Computed values

hexagonal BaAuSn (P6_3/mmc) was studied in r²SCAN, where its lattice constant a equals 4.715 Å, its lattice constant c equals 10.00 Å, its density equals 7.813 g/cm³, its mean distance to the nearest neighbour equals 3.047 Å, its shortest distance from Ba to its first shell of neighbours equals 3.696 Å and its longest distance from Ba to its first shell of neighbours equals 3.696 Å.

In experiments on Sc2RuIn (P4/mmm) at ambient pressure, a = 3.303, c = 7.052 Å (293 K, diffraction). Within r²SCAN, tetragonal Sc2RuIn (P4/mmm) (1.5 GPa) is found to have a lattice constant a of 3.287 Å, a lattice constant c of 7.060 Å, a density of 6.659 g/cm³ and a mean distance to the nearest neighbour of 2.846 Å.

rhombohedral Ru2NiCu (R-3m) was studied in r²SCAN, where its lattice constant a equals 2.610 Å, its lattice constant c equals 25.35 Å, its density equals 10.81 g/cm³ and its mean distance to the nearest neighbour equals 2.561 Å.

hexagonal FeCo4Mn (P6/mmm) (-1.2% [0001] uniaxial strain) was studied in GGA-PBEsol (remark: doubtful), where its lattice constant a equals 3.909 Å, its lattice constant c equals 4.784 Å, its density equals 9.091 g/cm³, its mean distance to the nearest neighbour equals 2.302 Å, its shortest distance from Mn to its first shell of neighbours equals 2.392 Å and its longest distance from Mn to its first shell of neighbours equals 2.564 Å.